Calculated properties

r2SCAN+rVV10 predicts that SnPtGe2As4 (1 0 2) (space group I-42m, No. 121) has a work function of 4.6 eV.

DFT (r2SCAN) gives Au3BaCs (space group Cmcm, No. 63) a density of 8.84 g/cm³, an energy above competing phases of 36 meV/atom, a cohesive energy of 3.18 eV/atom and a states at Fermi level of 0.25 per eV per atom.

the study of doping limits (r2SCAN, against HSE06's band edges) gives SrZnAsF (space group P4/nmm) a n-type doping limit below the conduction-band bottom of 0.26 eV.

the study of a defect in HSE06 (with r2SCAN's lattice and size correction) predicts that S vacancy in Li4Cu2SbAsS8 (space group P-4) has a defect's donor level by HSE06, below the conduction-band bottom of 2.04 eV and a distance of the anion vacancy's deepest level from a band edge, by HSE06 of 0.40 eV.

hybrid DFT (HSE06) gives Zn6PdRh7Te (space group P4mm, No. 99) a theoretical band gap of 0.0 eV.

DFT-PBEsol predicts that orthorhombic Pb3O4 has a density of 8.77 g/cm³ and an energy above competing phases of -16 meV/atom. Experimentally, Pb3O4 (minium, P42/mbc) has a density of 9.1 g/cm³ (given as specific gravity).

DFT (r2SCAN) gives Sc9Rb2Te12 (space group P-31m, No. 162) a formation energy of -1.4 eV/atom.

r2SCAN, from the Fermi surface gives Al3OsNb2 (space group P63/mmc, No. 194) a mean plasma frequency of 3.44 eV.

DFT (r2SCAN) predicts that AlZnMgNaTe4 (1 0 2) (space group I-4, No. 82) has a surface energy of 0.3 J/m2.

r2SCAN+rVV10 predicts that SnTl2As2O6 (space group P-3m1, No. 164) has a density of 7.04 g/cm³, an energy above competing phases of 17 meV/atom and a cohesive energy of 4.22 eV/atom.

r2SCAN+rVV10, against HSE06's band edges predicts that Pb on Bi's site in alpha-Bi2O2(SeO3) (space group Aem2) has a defect's deepest level, from the nearer band edge of 1.14 eV, a defect's donor level, below the conduction-band bottom of 2.92 eV and a dopant acceptor level above the valence-band top of 1.14 eV.

r2SCAN+rVV10 predicts that SbO2(OH)·H2O (space group Pc, No. 7) has a net magnetic moment of 0.0 μB/atom.

DFT (r2SCAN) predicts that Cs2CuGaP2 (space group P42/m) has a bulk modulus of 27 GPa.

DFT (r2SCAN) gives CrLaTeO6 (space group P-31c, No. 163) a formation energy of -2.3 eV/atom.

PET-OMat corrected by r2SCAN, by classical dynamics gives AlNdO3 (space group R-3c, No. 167) (element: O, temperature: 1200, vacancies: 2) (remark: from simulated cells that differ widely) a log10 of O's tracer diffusion coefficient (or its upper limit) at 1200 K with 2% of its sites empty, in dynamics under a potential corrected by DFT of -7.16 cm²/s, a log ionic conductivity of O (or its upper limit) at 1200 K with 2% of its sites empty of -1.54 log₁₀ of S/cm and an activation energy of O's diffusion with 2% of its sites empty, in dynamics under a potential corrected by DFT of 0.72 eV.

hybrid DFT (HSE06) predicts that Ga3Te2Se (space group Cm, No. 8) has a theoretical band gap of 1.1 eV. Measurements on Ga3Te2Se (alloy, C2/m) find a band gap of 1.78 eV (nanostructure, room-temperature photoluminescence).

hybrid DFT (HSE06) gives monoclinic ZrO2 (space group P21/c, No. 14) a theoretical band gap of 5.2 eV. When it is measured, the band gap is 5.5 eV.

DFT (r2SCAN) predicts that HfTl2O3 (space group Pnma, No. 62) has a density of 8.04 g/cm³, an energy above competing phases of 58 meV/atom and a cohesive energy of 5.36 eV/atom.

DFT (r2SCAN) gives KScC2O6 (1 1 0) (space group I-42d, No. 122) a surface energy of 0.4 J/m2.

optB86b-vdW predicts that cubic GeTe has a volume of 27 Å³/atom. Experimentally, it has a volume of 26.81 Å³/atom (diffraction).

DFT (r2SCAN) gives the (104) surface of W2SiB2 (space group Pmmn) a surface energy of 1.6 J/m2.

DFT (r2SCAN) predicts that the (0001) surface of TmCu3I6 (space group P-31m) has a surface energy of 0.0 J/m2.

DFT (r2SCAN) predicts that Pt has a formation energy of 0.0 eV/atom.

the study of a defect (r2SCAN+rVV10, against HSE06's band edges) predicts that hydrogen at an interstitial site in ordered BeGe0.5Si0.5P2 (space group I-42m, No. 121) has a defect's formation energy in mid-gap, under the growth that favours it of 1.58 eV.

r2SCAN+D4 predicts that HfMo6S14Br6Cl6 (space group R-3m) has a formation energy of -0.9 eV/atom.

DFT (r2SCAN) gives InPd8B (space group R-3, No. 148) a theoretical band gap of 0.0 eV.

DFT (r2SCAN) gives NiLa2Ca2O7 (space group C2, No. 5) a net magnetic moment of 0.0 μB/atom.

DD-r2SCANH with spin-orbit coupling predicts that NbCd2Li3O6 (space group Fddd, No. 70) has an excess of the least direct gap over the band gap by DD-r2SCANH of 0.00 eV.

r2SCAN (on a learned potential's structures, which DFT didn't relax again where its forces were small, with any size correction from that potential's own relaxations) gives BeB2O4 (space group R-3, No. 148) (ion: Cu, by: interstitial, directions: 1) a migration barrier for interstitial Cu along the easiest path of 0.37 eV.

r2SCAN+U gives Mn3P2O8 (space group P21/c, No. 14) a density of 3.67 g/cm³ and an energy above competing phases of -23 meV/atom. In experiments on Mn3P2O8 (phase not stated), the density is 3.798 g/cm³ (X-ray cell).

DFT (r2SCAN) gives MoHf4Ge3 (space group I4/mcm, No. 140) a formation energy of -0.6 eV/atom.

DFT (r2SCAN) predicts that SnNbRu2 (2 1 3) (space group I4/mmm, No. 139) has a work function of 4.0 eV.